DFT results

Calculations on Heusler ZrAu2In [Fm-3m] with LDA (VWN)+SOC yield a D(E) averaged from about 0.2 eV below to about 0.2 eV above EF of 0.349 states/eV per atom.

Calculations on delta′-NbN [#194] (+2.4% biaxial strain in the (0001) plane) with PBEsol yield a D(E) averaged from about 0.2 eV below to about 0.2 eV above EF of 0.244 states/eV per atom, a mean magnitude of the group velocity on the Fermi surface of 4.833 10⁵ m/s, a direction-averaged ωp of 3.780 eV, an in-plane Drude plasma frequency of 3.527 eV, an intraband plasma frequency ωp (E ∥ c) of 4.240 eV and a ρ0λ averaged over transport directions of 17.69 10⁻¹⁶ Ω m². In the lab, NbN (Fm-3m) shows a plasma energy of 8.89 eV (film, Drude-Lorentz fit to a published dielectric function).

With r²SCAN, we obtain for B11 TiAu [#129] a D(E) averaged from about 0.2 eV below to about 0.2 eV above EF of 0.503 states/eV per atom and a mean magnitude of the group velocity on the Fermi surface of 4.444 10⁵ m/s.

Calculations on AlB2-type HfB₂ with PBEsol yield a D(E) averaged from about 0.2 eV below to about 0.2 eV above EF of 0.093 states/eV per atom, a direction-averaged ωp of 4.671 eV, an in-plane Drude plasma frequency of 4.752 eV, an intraband plasma frequency ωp (E ∥ c) of 4.503 eV, a ρ0λ averaged over transport directions of 22.10 10⁻¹⁶ Ω m² and a basal-plane ρλ of 21.29 10⁻¹⁶ Ω m².

With PBE, we obtain for HfZr₃N₄ [#139] a D(E) averaged from about 0.2 eV below to about 0.2 eV above EF of 0.319 states/eV per atom.

Calculations on AgCuAl₂ [#187] with PBEsol yield a D(E) averaged from about 0.2 eV below to about 0.2 eV above EF of 0.256 states/eV per atom, a mean magnitude of the group velocity on the Fermi surface of 8.414 10⁵ m/s, a Hill-averaged shear modulus GH of 42.40 GPa, an isotropic Young's modulus in the Voigt–Reuss–Hill (VRH) scheme of 113.2 GPa, a C11 of 165.0 GPa and a C12 of 88.29 GPa.

Calculations on L10 PtZn with PBEsol yield a D(E) averaged from about 0.2 eV below to about 0.2 eV above EF of 0.214 states/eV per atom, a mean magnitude of the group velocity on the Fermi surface of 11.61 10⁵ m/s, a Hill-averaged shear modulus GH of 74.36 GPa, an isotropic Young's modulus in the Voigt–Reuss–Hill (VRH) scheme of 198.9 GPa, a C11 of 339.2 GPa and a C12 of 113.1 GPa.

Calculations on C49 TiSi₂ [#63] with PBEsol yield a D(E) averaged from about 0.2 eV below to about 0.2 eV above EF of 0.263 states/eV per atom, a Hill-averaged shear modulus GH of 116.6 GPa, an isotropic Young's modulus in the Voigt–Reuss–Hill (VRH) scheme of 274.2 GPa, a ΔE (vs. Fddd phase) of -2.44 meV per atom, a Poisson's ratio (Hill) of 0.176 and a longitudinal acoustic velocity (polycrystalline average) of 8.463 km/s. Experiment gives TiSi2 (C49, Cmcm) a Young's modulus of 142 GPa (film, wafer curvature). Experiment gives TiSi2 (Cmcm) a Poisson's ratio of 0.27 (film, substrate curvature and X-ray diffraction). Experiment gives TiSi2 (Fddd) a shear modulus of 115 GPa and a longitudinal speed of sound of 8.629 km/s (single crystal, Hill average of Nakamura's measured single-crystal elastic constants).